First-principles data

formula, symmetry, system, theory, remark, result, experimental value
LaCoAl, Pbcm, "(100) surface, 16.7 Å film", PBEsol, -, electron work function 2.39 eV, -
Co7Ni, Immm, -, r²SCAN, -, a 4.950 Å; b 4.955 Å; c lattice constant 7.016 Å; mass per unit volume 9.094 g/cc; mean nearest-neighbor separation 2.475 Å; average distance between Ni and its 12 nearest neighbours 2.478 Å, -
ordered Mg0.5Hg0.5Se, Pmn21, -, PBEsol, -, average volume per atom 27.5 Å³ per atom, -
K2H2VOF5, C2/c, -, r2SCAN+D3(BJ), -, calculated energy gap between occupied and unoccupied states 1.094 eV, -
In2Al5Sb7, I-4m2, "neutral Sb-on-In antisite, 28-atom cell", r²SCAN, -, mean outward relaxation of the nearest neighbours around the defect 0.148 Å; maximum atomic displacement in the host lattice 0.155 Å, -
ordered GaTe0.5Se0.5, C2/m, "sheet, 2L", MS0, -, CBM effective mass 0.25 mₑ, -
ZrMoCr2C2, P4mm, -, PET-OMat-S (machine-learned potential), -, shear modulus (VRH average) 122.0 GPa; VRH Young's modulus 310.2 GPa; stiffness matrix element C11 379.4 GPa; stiffness matrix element C12 192.0 GPa; stiffness matrix element C13 110.5 GPa; stiffness matrix element C33 445.8 GPa, -
CrAsTe, Pca21, -, PET-OMat-S (machine-learned potential), -, K0 71 GPa, -
YScZnIn, F-43m, "neutral Y-on-Zn antisite (YZn), 32-atom supercell, referenced to the pure elements", r²SCAN, -, E_f 1.28 eV, -
Sc8C3Se4O, R-3m, "neutral vacant Sc site (VSc) (next to 3 C), 32-atom supercell, referenced to the pure elements", r2SCAN+SOC, doubtful: it includes the strain energy of another functional's geometry, E_f 4.93 eV, -
WO3, P4/nmm, -, PBEsol, -, average volume per atom 13.9 Å³ per atom, volume 13.83 Å³/atom (diffraction)
TiPo, P63/mmc, "(11-20) surface plane, 7.4 Å thick layer", HSE06, -, calculated energy gap 0.00 eV, -